Calculated properties

Task: estimate the WC result for orthorhombic iron monoboride (FeB) (space group Cmcm, No. 63) (-1.2% biaxial strain in the (001) plane).
Answer: average DOS within approximately ±0.2 eV of the Fermi level 0.768 states/eV per atom, average electron speed at the Fermi level 2.849 10⁵ m/s, spin polarisation near the Fermi level -46.18 % and largest atomic spin magnetic moment 1.448 μB
Experimentally, unstrained FeB (Pnma) has an ordered moment of 1.1 μB (for Fe, 4 K, magnetisation).

Task: estimate the SevenNet-l3i5 (machine-learned potential) result for orthorhombic TiZr2NbN4 (space group Pmm2, No. 25).
Answer: bulk elastic modulus 263 GPa